Calculated properties

Sr2TiZrO6 [P4/mmm]
functional: PBEsol
remark: doubtful
hole mass (harmonic mean over directions): 1.261 m_e

Heusler TiFe2Sn [Fm-3m], -1.5% biaxial strain in the (001) plane
functional: PBEsol
remark: without LO-TO splitting
highest zone-center phonon: 286 cm⁻¹

Na2HgGeO4 [Pmm2]
functional: PBEsol
volume: 11.9 Å³ per atom

ordered HgS0.2Te0.8 [R3m]
functional: SevenNet-l3i5 (machine-learned potential)
formation energy: -0.14 eV per atom

delafossite copper aluminum oxide [R-3m]
functional: GW (G₀W₀@PBE)
calculated smallest direct gap: 1.944 eV

SnSSe [P3m1], -0.8% (0001) biaxial strain
functional: r²SCANh
calculated band gap: 1.10 eV
experiment: SnSSe (alloy, P-3m1): band gap = 1.59 eV (nanostructure, diffuse reflectance)

ordered InSe0.5S0.5 [P3m1], 17% unlike-species pairs, P3m1 ordering
functional: HSE06@PBE
calculated band gap: 1.12 eV

ordered Hf0.5Zr0.5NiSn [R3m]
functional: SCAN
hole mass (harmonic mean over directions): 0.524 m_e

β-dimolybdenum nitride, uniaxial strain ε = -1% along [001]
functional: LDA
lattice constant a: 4.202 Å
lattice constant c: 7.829 Å
density: 9.896 g/cm³
mean distance to the nearest neighbour: 2.052 Å
shortest distance from N to its first shell of neighbours: 2.052 Å
longest distance from N to its first shell of neighbours: 2.103 Å
experiment: unstrained Mo2N (I41/amd): a = 4.2, c = 8 Å (diffraction); unstrained Mo2N (β, tetragonal, I41/amd): density = 9.3 g/cm³

Ge5Si9 [C2], -0.8% biaxial strain in the (001) plane
functional: HSE06@PBE
calculated band gap: 1.04 eV

Heusler VFe2Al
functional: PBEsol
volume: 11.2 Å³ per atom

Sn2LaTaO6 [R-3]
functional: PW91
formation energy: -2.45 eV per atom

silver nitrate [R-3c]
functional: PBE+D3(BJ)
remark: doubtful: it includes the strain energy of another functional's geometry
formation energy: -0.27 eV per atom
experiment: AgNO3 (Pbca): formation enthalpy = -129 kJ/mol

low quartz (silica), -1.2% (0001) biaxial strain
functional: PBE
lattice constant a: 4.969 Å
lattice constant c: 5.529 Å
density: 2.532 g/cm³
mean distance to the nearest neighbour: 1.625 Å
shortest distance from Si to its first shell of neighbours: 1.625 Å
longest distance from Si to its first shell of neighbours: 1.629 Å
experiment: unstrained SiO2 (alpha quartz, P3121): a = 4.913, c = 5.405 Å (298 K, X-ray powder diffraction); unstrained SiO2 (α-quartz (low quartz), P3121): density = 2.65 g/cm³

Ta4RuN5 [P-6m2]
functional: PET-OMat-S (machine-learned potential)
remark: without LO-TO splitting
highest zone-center phonon: 627 cm⁻¹

Ni6BSi2 [P-62m]
functional: PBE
formation energy: -0.48 eV per atom

ScSbO4 [P-4m2]
functional: PBEsol
density: 5.934 g/cm³
mean distance to the nearest neighbour: 2.035 Å
lattice constant a: 3.514 Å
lattice constant c: 5.227 Å
mean distance from the Sb site to its 4 nearest neighbours: 2.013 Å

HfTiO4 [Pmmm]
functional: PBE
calculated band gap: 1.86 eV
experiment: HfTiO4 (orthorhombic, Pbcn): optical gap = 3.42 eV (nanostructure, nanocrystalline sputtered film, allowed indirect transition, optical transmission)

ordered WS1.25Se0.75 [Cm], 25% unlike-species pairs, Cm ordering
functional: PBE+D3(BJ)
density: 8.552 g/cm³
mean distance to the nearest neighbour: 2.439 Å
lattice constant a: 25.41 Å
lattice constant b: 3.200 Å
lattice constant c: 5.541 Å
β of the conventional cell: 102.6 °

SnSiGeC [R3m]
functional: PW91
volume: 19.0 Å³ per atom

CoFePt2Ni4 [Pmmm], -0.8% (001) biaxial strain
functional: MACE-MPA-0 (machine-learned potential)
volume: 12.4 Å³ per atom

ordered Hf0.5Zr0.5S2, 2D form, uniaxially strained in-plane by +3%, normal to a shortest lattice vector, remaining dimensions unchanged
functional: PBE
calculated smallest direct gap: 1.262 eV

ordered Hf0.5Ti0.5C [R-3m], -1.5% (0001) biaxial strain
functional: LAK
density of states within about 0.2 eV of the Fermi level: 0.116 states/eV per atom

Ti3V3GaGe [R3]
functional: PBEsol
formation energy: -0.32 eV per atom